DFT results

CdSnPAs (#160), (11-20) facet, 8.5 Å thick by DFT (PBE) (remark: doubtful: it includes the strain energy of another functional's geometry) → surface energy 0.33 J/m²
BN (P-6m2), sheet, 1 layer by DFT-LDA → cleavage energy 0.16 J/m²
B1 PbS, (1 1 0) facet, 8.3 Å thick by DFT (PBE) → ionization potential 4.44 eV [observed: PbS (Fm-3m): ionisation energy = 5 eV (photoemission threshold)]
zinc-blende SiGe by DFT-LDA → bulk modulus 86 GPa
Na3BiSe4 (#217), V_Bi^{0}, 32-atom cell, chemical potentials of the pure elements by DFT-LDA → formation energy 0.38 eV
InGa2N3 (#36), (1 0 0) facet, 5.0 Å thick by HSE06@PBE → theoretical smallest direct gap 2.221 eV
Cd2SSe (P3m1), (11-20) surface, 6.3 Å film by HSE06@PBE → theoretical smallest direct gap 2.740 eV
InGaPAs (#160), Ga_i^{0}, 28-atom cell, chemical potentials of the pure elements by DFT-LDA (remark: doubtful) → formation energy 2.38 eV
BaSrCa2Nb4O12 (#107) by DFT (PBEsol) → volume 13.2 Å³ per atom
GeSi5N8 (#82) by SCAN → theoretical widest gap near the Fermi level 4.022 eV, theoretical gap between filled and empty levels 4.022 eV
B1 BaSe, (0 0 1) facet, 6.6 Å thick by HSE06@PBE → theoretical band gap 2.97 eV [observed: bulk BaSe (Fm-3m): band gap = 3.58 eV]
Ti2V2SiGe3 (#42) by TPSS → density of states within about 0.4 eV of the Fermi level 0.668 states/eV per atom
δ-WN (#187), Nb_W, site fraction 1/18 by DFT (PBE) → density of states within about 0.4 eV of the Fermi level 0.517 states/eV per atom
WMoS3Se (#6), sheet, layer count 1 by HSE06@PBE → theoretical band gap 2.32 eV
LaPdGa3 (#119) by DFT-LDA → volume 18.7 Å³ per atom
AlIr (#166), Al_Ir^{0}, 32-atom simulation cell, Al-rich chemical potentials by DFT-LDA → formation energy -0.42 eV